Simulation summary

A 2D sheet of Sn₃GeS₄Se₄ (space group P3m1, no. 156) (2 layers) was studied in vdW-DF-C09 (remark: doubtful), where its ionization energy equals 6.36 eV.
The point defect Cᵢ⁰ in LiMnAs (space group P4/nmm, no. 129) (24-atom cell) was studied in r²SCAN, where its density of states within about 0.4 eV of the Fermi level equals 0.077 states/eV per atom, its net spin moment of the cell equals 0.000 μB and its largest spin moment on one atom equals 3.778 μB.
a GaAlSb₂(1 0 0) slab (space group P-4m2, no. 115) (15.2 Å film) was studied in PBE+D3, where its calculated band gap equals 0.49 eV.
orthorhombic NiGe (space group Pnma, no. 62) was studied in RPBE, where its volume equals 14.2 Å³ per atom. As measured, NiGe (Pnma) has a volume of 13.40 Å³/atom (diffraction).
Within PBE+D3, the point defect N_C in zinc blende GeC (space group F-43m, no. 216) (1 in 16) (remark: doubtful: it includes the strain energy of another functional's geometry) is found to have a substitution energy of 0.33 eV.
Within PBE+D3(BJ), an Ag₃PS₄(1 0 0) slab (space group Pmn2₁, no. 31) (15.1 Å film) is found to have a calculated smallest direct gap of 1.599 eV. Measurements on bulk Ag3PS4 (Pmn21) find an optical gap of 2.43 eV (at room temperature, by diffuse reflectance).
Within GGA-PBE, a neutral Se vacancy (site 5 of 5) in CdHgBe3Se5 (space group Imm2) (50-atom cell, from the pure elements) is found to have a formation energy of 1.29 eV.
AlTaO4 (space group Pbcn) was studied in HSE06@PBE, where its calculated band gap equals 5.29 eV.
Within DFT-LDA, the point defect V_Ag⁰ (site 2 of 2) in Ag₃Cu₃Sn₂ (space group Pmm2, no. 25) (under -0.75% of biaxial strain in the (100) plane (on the ordered crystal's own axes), 32-atom cell, from the pure elements) is found to have a formation energy of 0.15 eV.
The point defect V_O⁰ (next to 3 Al) in sillimanite (Al₂SiO₅) (space group Pnma, no. 62) (32-atom cell, from the pure elements) was studied in GGA-PBEsol, where its formation energy equals 6.67 eV.
Within GGA-PBE, a (110)-cut slab of LiAg (about 11 Å thick, with Mn for the outermost Li) is found to have a work function of 4.15 eV.
Within GGA-PBE, a 2D sheet of TaWSe₄ is found to have a lattice constant a of 3.407 Å, a lattice constant b of 5.901 Å and a height between the outermost atoms of 3.396 Å.
The point defect V_S⁰ in wurtzite CdS (36-atom cell) was studied in HSE06@PBE, where its calculated widest gap near the Fermi level equals 2.382 eV and its calculated gap between filled and empty levels equals 2.382 eV. In the lab, undoped CdS (wurtzite, P63mc) shows a band gap of 2.42 eV (at Γ).
a SnGe₂STe₂(0 1 0) slab (space group Cm, no. 8) (8.4 Å film) was studied in DFT-LDA, where its ionization energy equals 4.98 eV.
Within GGA-PBE, a (0001)-cut slab of Mg₃Au (about 8 Å thick, with Mn for the outermost Mg) is found to have a magnetic moment of 1.05 μB per atom.
a NaCl-type LuBi(0 0 1) slab (12.5 Å film) was studied in GGA-PBE, where its surface energy equals 0.46 J/m².